DFT results

[GGA-PBE] Al5 As3 In1 P2 Sb1 (space group Cm) (remark: doubtful): hole mass (harmonic mean over directions) = 0.235 m_e
[r2SCAN+rVV10] Ge4 S1 Se2 Te1 (space group Pm): hole mass (harmonic mean over directions) = 0.626 m_e
[PBE+D3(BJ)] δ-GaSe (space group P63mc): hole mass (harmonic mean over directions) = 0.211 m_e; vs experiment: GaSe (P63mc): hole mass = 1.17 m_e (film, 3 layers, in the basal plane, room-temperature ARPES)
[rev-vdW-DF2] Bi1 Sb1 Sn1 Te4 (space group R3m), ultrathin sheet, thickness 1 layer: hole mass (harmonic mean over directions) = 0.176 m_e
[rev-vdW-DF2] S1 Se2 Te1 W2 (space group Cm), ultrathin sheet, thickness 1 layer: hole mass (harmonic mean over directions) = 0.519 m_e
[GGA-PBEsol] Ba4 Hf1 O12 Ti1 Zr2 (space group I4/mmm) (remark: doubtful): hole mass (harmonic mean over directions) = 1.216 m_e
[GGA-PBE] C1 Li1 Na1 O3 (space group C2/m) (remark: doubtful): hole mass (harmonic mean over directions) = 2.552 m_e
[GGA-PBEsol] Os1 P4 Ru1 (space group P2_1/c): hole mass (harmonic mean over directions) = 0.377 m_e, shear modulus (Hill average) = 155.8 GPa, Young's modulus (Hill average) = 377.3 GPa, highest zone-centre vibration of the computed cell = 525.7 cm⁻¹, energy of mixing from RuP2 and OsP2 in the Pnnm structure = -1.781 meV/atom, Poisson's ratio (Hill average) = 0.211
[GGA-PBEsol] BaSrZr2O6 (space group I-42m) (remark: doubtful): hole mass (harmonic mean over directions) = 1.496 m_e
[GGA-PBE] As1 B2 Ga1 N2 (space group Cm) (remark: doubtful: the gap is so narrow that the bands may be inverted): hole mass (harmonic mean over directions) = 0.320 m_e
[r²SCAN] Cd8 Hg3 S2 Se10 Zn1 (space group P1): hole mass (harmonic mean over directions) = 0.207 m_e, energy of mixing from Cd4Hg2SSe5 and Cd4Zn2SSe5 in the Cm structure = -0.611 meV/atom
[GGA-PBEsol] Ge1 Hf2 O8 Si1 (space group I-4) (remark: doubtful): hole mass (harmonic mean over directions) = 1.408 m_e
[revPBE] Be2 S1 Se1 Te3 Zn3 (space group Pm): hole mass (harmonic mean over directions) = 0.290 m_e
[GGA-PBEsol] Ge1 O5 W1 (space group Pmma) (remark: doubtful: the gap is so narrow that the bands may be inverted): hole mass (harmonic mean over directions) = 2.432 m_e
[LDA] Ge3 Hf2 N8 Si1 (space group C2) (remark: doubtful): hole mass (harmonic mean over directions) = 1.069 m_e
[AM05] K2NaNb3O9 (space group P3m1) (remark: doubtful): hole mass (harmonic mean over directions) = 1.607 m_e
[r2SCAN+D3(BJ)] Ga12 S1 Se2 Te9 (space group P31m): hole mass (harmonic mean over directions) = 0.294 m_e
[PBE+D3(BJ)] As1 Br1 Zr1 (space group P3m1) (remark: doubtful): hole mass (harmonic mean over directions) = 1.553 m_e
[GGA-PBE] As1 Ga5 N1 P3 (space group Cm) (remark: doubtful: the gap is so narrow that the bands may be inverted): hole mass (harmonic mean over directions) = 0.105 m_e
[GGA-PBEsol] Ge1 O7 Sc1 Si1 Y1 (space group P1) (remark: doubtful): hole mass (harmonic mean over directions) = 2.290 m_e
[GGA-PBEsol] Cd3 Mg2 O6 Zn1 (space group Cm): hole mass (harmonic mean over directions) = 0.479 m_e, energy of mixing from MgZn2O3 and MgCd2O3 in the Cm structure = -3.036 meV/atom
[WC] Cd1 Mg2 S3 Se1 Zn1 (space group Cm): hole mass (harmonic mean over directions) = 0.483 m_e, energy of mixing from CdZn3S3Se and CdMg3S3Se in the R3m structure = 2.120 meV/atom
[rVV10] Sn2Pb5GeTe2Se6 (space group Cm): hole mass (harmonic mean over directions) = 0.387 m_e
[GGA-PBE] Li1 Na1 O6 Ta2 (space group R3): hole mass (harmonic mean over directions) = 2.695 m_e, energy of mixing from LiTaO3 and NaTaO3 in the R3c structure = 18.5 meV/atom